formula; space group; case; measured; method; remark; result
Nb8Fe; I4/mmm; -; -; r²SCAN; -; "density of states within about 0.2 eV of the Fermi level 0.945 states/eV per atom; shear modulus (Hill average) 47.62 GPa; Young's modulus (Hill average) 131.6 GPa; elastic constant C11 283.1 GPa; elastic constant C12 133.4 GPa; elastic constant C13 137.3 GPa"
C2Cl2FNS; P2_12_12_1, no. 19; (001) in-plane biaxial strain of +2.4%; -; HSEsol; -; mean electron effective mass 2.95 m_e
TaMo7; P4/mmm, no. 123; [110] axis strained uniaxially by -0.8%; -; r²SCAN; -; mean transverse strain 0.193 %
WMoS3Se; -; two-dimensional crystal, uniaxial strain of +2% in the sheet plane, transverse to the shortest primitive vector; -; GGA-PBEsol; -; calculated band gap 1.62 eV
MoPd7Pt; Imm2; -; -; GGA-PBEsol; -; volume 14.6 Å³/atom
CeSb5; C2/m, no. 12; -; -; r²SCAN; -; formation energy -0.25 eV/atom
Rh2Co8Ni; C2/m, no. 12; -; -; PET-OMat-S (machine-learned potential); -; "shear modulus (Hill average) 84.60 GPa; Young's modulus (Hill average) 215.0 GPa; Poisson's ratio (Hill average) 0.271; longitudinal speed of sound in a polycrystal 5.295 km/s; transverse speed of sound in a polycrystal 2.968 km/s; elastic Debye temperature 434.8 K"
CrRuIrGa; R3m, no. 160; [1-100] axis strained uniaxially by -2%; -; PBEsol+DMFT; -; "largest lasting moment of a d shell in the paramagnet 2.440 μB; largest instantaneous moment of a d shell 2.866 μB"
Be8CoIrAl2; P-4m2, no. 115; P = 1.5 GPa; -; PET-MAD-S 1.6 (machine-learned potential); -; volume 9.0 Å³/atom
C10H24P2O4; C2/m, no. 12; [001] axis strained uniaxially by -1%; -; rVV10; -; volume 9.3 Å³/atom
CoAg; R-3m; at 6 GPa; -; DFT-LDA; -; "density of states within about 0.2 eV of the Fermi level 1.200 states/eV per atom; mean Fermi velocity 3.094 10⁵ m/s; spin polarisation near the Fermi level -74.36 %; largest spin moment on one atom 1.651 μB; magnetocrystalline anisotropy (positive for an easy axis) -0.100 meV/atom; magnetocrystalline anisotropy per volume (positive for an easy axis) -1.206 MJ/m³"
GaAl3Sb4; P-43m, no. 215; -; -; GGA-PBEsol; doubtful; "mean electronic relative permittivity 13.72; long-wavelength refractive index (mean over directions) 3.704"
Mg6TiSe8; Fm-3m, no. 225; -; -; r²SCAN; -; "hole mass (harmonic mean over directions) 0.486 m_e; median energy of the optical transitions 5.451 eV"
gadolinium oxide; P6_3/mmc, no. 194; -; "Gd2O3 (monoclinic, C2/m): shear modulus 58 GPa (polycrystal, 293 K, zero porosity, read from graph); Gd2O3 (phase not stated): Young's modulus 124 GPa (ceramic, containing about 2% Tb, sintered at 1500 C)"; MACE-MPA-0+D3(BJ) (machine-learned potential); -; "shear modulus (Hill average) 47.90 GPa; Young's modulus (Hill average) 127.2 GPa; elastic constant C11 218.6 GPa; elastic constant C12 127.6 GPa; elastic constant C13 76.17 GPa; elastic constant C33 153.3 GPa"
LiUO3; R-3c, no. 167; -; -; GGA-PBEsol; -; volume 12.7 Å³/atom
MgGeO3; Pbca; -2.25% biaxial strain in the (001) plane; -; HSE; -; mean electron effective mass 0.39 m_e
MgLa2CoC; P4/mmm, no. 123; -; -; r²SCAN; -; formation energy -0.12 eV/atom
CH8AsN3O4; P2_1/c, no. 14; P = 2 GPa; -; DFT-LDA; -; calculated smallest direct gap 4.638 eV
Pb3MgS4; P4/mmm, no. 123; (001) in-plane biaxial strain of +2%; -; GGA-PBEsol; -; volume 24.9 Å³/atom
Sr2FeO3Cl; P4/nmm, no. 129; using the Ca2FeO3Cl cell parameters; Sr2FeO3Cl (P4/nmm): ordered moment 3.93 μB (for Fe, at 4 K, by neutron diffraction, on a powder); rev-vdW-DF2; -; "density of states within about 0.4 eV of the Fermi level 0.410 states/eV per atom; spin polarisation near the Fermi level -67.52 %; largest spin moment on one atom 3.325 μB"
TiVPb2S8; P-3m1, no. 164; using the TiVSn2S8 cell parameters; -; PBEsol+SOC; -; net magnetic moment 0.08 μB/atom
In4GaAlN6; P3, no. 143; sheared by +4.5% between the [11-20] and [1-100] axes; -; HSE06@PBE; -; calculated band gap 1.31 eV
C18H12N4; P-1, no. 2; P = 0.5 GPa; -; PBEsol+D3(BJ); doubtful; hole mass (harmonic mean over directions) 0.815 m_e
Ba3SnTe3S; Cm; -; -; GGA-PBEsol; -; formation energy -1.43 eV/atom
V2WO8; P1; P1 order with 75% unlike pairs; -; GGA-PBEsol; -; volume 12.6 Å³/atom
Rb2K2CdBi2; R-3m, no. 166; +2% (10-10) biaxial strain, out-of-plane dimension fixed; -; r²SCAN; -; "mean distance to the nearest neighbour 3.319 Å; shortest distance from Cd to its first shell of neighbours 2.761 Å; longest distance from Cd to its first shell of neighbours 2.761 Å"
Ni2Al3; I4/mmm; +1.2% uniaxial strain along [100]; -; N12; -; volume 12.2 Å³/atom
Ru5NiSi6; C2/m; +2% uniaxial strain along [010]; -; r²SCAN; -; volume 12.3 Å³/atom
PdNb2Se6; C2/m, no. 12; (100) in-plane biaxial strain of +0.75%; -; rev-vdW-DF2; -; calculated band gap 0.00 eV
LuNiP2; Cmmm, no. 65; -; -; GGA-PBE; -; volume 15.2 Å³/atom
ditellurium iodide; C2/m, no. 12; sheared by +2.25% between the [001] and [010] axes; unstrained Te2I (phase not stated): band gap 0.69 eV (single crystal, thermal gap from conductivity, electrical conductivity vs temperature); LC-ωPBE; -; calculated band gap 5.33 eV
SiMnSe4; C2/m; +0.5% biaxial strain in the (100) plane; -; rVV10; -; volume 21.6 Å³/atom